First-principles data

We ran HISS on NaFe2IO6 in R3, No. 146 and found that its m_e* is 8.26 m₀.

We ran r²SCAN on rock-salt AgCl in Fm-3m and found that its average volume per atom is 21 A^3/atom. When it is measured, the volume is 21.33 Å³/atom (diffraction).

When MnCuF6 in R-3, No. 148 is calculated with r²SCAN (remark: not the ground state), the enthalpy of formation is -2.3 eV per atom.

We ran PBEsol on IrCo4 in I4/m, No. 87 and found that its shear sound speed (polycrystalline) is 3.165 km s⁻¹ and its elastic Debye temperature θ_D is 469.3 K.

We ran PBEsol on MgTaNi2 in Fm-3m, No. 225 and found that its enthalpy of formation is -0.2 eV per atom.

We ran PET-OMAD-S+D3(BJ) (machine-learned potential) on stannite Cu2CdSnSe4 in I-42m and found that its average volume per atom is 23 A^3/atom. When Cu2CdSnSe4 (I-42m) is measured, the volume is 24.26 Å³/atom (diffraction).

When MgCdPd3Si in R3m, No. 160 ([1-100] axis strained uniaxially by +0.8%) is calculated with MACE-MPA-0 (machine-learned potential) (remark: without LO-TO splitting), the highest Γ-point phonon frequency is 329 cm^-1.

When Ta5Hg in P4/mmm, No. 123 (keeping the Zr5Hg lattice) is calculated with MS-PBEl, the D(E) averaged from about 0.2 eV below to about 0.2 eV above E_F is 0.988 states/eV per atom.

When cubic MgO2 (-4.5% biaxial strain parallel to (001)) is calculated with PBEsol, the minimum optical phonon frequency ω_min at the Γ point (imaginary modes negative) is 197.6 cm^-1.

We ran LDA on BaMgAsH in P3m1, No. 156 and found that its reciprocal of the direction-averaged inverse hole effective mass is 0.514 m₀.

We ran r²SCAN on K4SnGeSe2Te2 in Pm, No. 6 and found that its reciprocal of the direction-averaged inverse hole effective mass is 0.445 m₀, its highest phonon frequency at q = 0 for the cell used in the calculation is 250.7 cm^-1 and its excess enthalpy over a mechanical mixture of P21/m K2SnSeTe and P21/m K2GeSeTe is -1.227 meV atom⁻¹.

When SrHOCl in P6_3mc, No. 186 is calculated with HSE06, the calculated band-gap energy is 6.6 eV.

When Ba2Cd3Ag in R-3m, No. 166 (keeping the Ba2Mg3Ag lattice) is calculated with N12, the D(E) averaged from about 0.2 eV below to about 0.2 eV above E_F is 0.873 states/eV per atom.

We ran PBEsol on CdAl2O4 in P-42m and found that its average volume per atom is 13 A^3/atom.

We ran TM on SrCu2O2 in I4_1/amd, No. 141 and found that its calculated band-gap energy is 1.8 eV. When it is measured, the band gap is 3.3 eV (298 K).

We ran rVV10 on Zr2VS2Se4 in P3m1, No. 156 and found that its D(E) averaged from about 0.2 eV below to about 0.2 eV above E_F is 0.384 states/eV per atom, its spin polarisation in the vicinity of the Fermi level is 75.56 % and its largest atomic spin magnetic moment is 1.284 μ_B.

We ran HSE06 on Cu3Au-type TiPt3 and found that its Fermi velocity averaged over the Fermi surface is 3.543 10⁵ m/s.

We ran PBEsol on CsCl-type CoSi in Pm-3m (-0.75% biaxial strain in the (001) plane) (remark: without LO-TO splitting) and found that its highest Γ-point phonon frequency is 282 cm^-1. When unstrained CoSi (B20 cubic, P213) is measured, the highest zone-centre phonon is 423.4 cm⁻¹ (single crystal, 40 K, inelastic neutron scattering).

We ran HSE06+BSE on K2NiF4-type Ba2SnO4 (+2% strain along [110], no Poisson relaxation) and found that its RI at 589 nm (incl. excitons) is 2.145.

When TiIr4 in I4/m, No. 87 is calculated with PBEsol+DMFT, the largest screened d-shell local moment in the paramagnetic phase is 0.050 μ_B, the largest instantaneous d-shell moment m_inst is 1.557 μ_B and the quasi-particle mass in units of the bare band mass is 1.024.

When In6P2AsSb3 in P3m1 is calculated with PET-OMat-S (machine-learned potential), the minimum optical phonon frequency ω_min at the Γ point (imaginary modes negative) is 21.54 cm^-1.

We ran AM05 on Mg2CuAlSe4 in I-42m (-3% biaxial strain in the (100) plane) and found that its average volume per atom is 23 A^3/atom.

When NaLiCdTiO4 in I-4, No. 82 (-3% biaxial strain parallel to (001)) is calculated with r²SCAN, the strain energy is 3.801 meV atom⁻¹ and the average in-plane stress (tensile positive) is -1.604 GPa.

We ran PBEsol on L12 FePd3 (at 7.5 GPa) and found that its average volume per atom is 14 A^3/atom.